- Sb2OTe2 [C2/m, No. 12], neutral vacant oxygen site, cell size N_atoms = 30: PBE+D3(BJ) mean outward shift of the defect site's first shell of neighbours 0.052 Å, largest shift of a host atom 0.166 Å
- wurtzite CdS, (11-20) face, film 8.4 angstroms in thickness: PBE0@PBE electron affinity 3.75 eV; vs expt.: CdS (P63mc): electron affinity = 4.8 eV (single crystal, photoemission)
- Ta2Co [I4/mcm], (101) surface, 9.7 Å film: LDA work function 4.54 eV
- antifluorite Mg2Sn [Fm-3m]: PET-OMat-S (machine-learned potential) formation energy -0.18 eV per atom; vs expt.: formation enthalpy = -76.57 kJ/mol, or -0.2645 eV/atom (antifluorite, 300 K)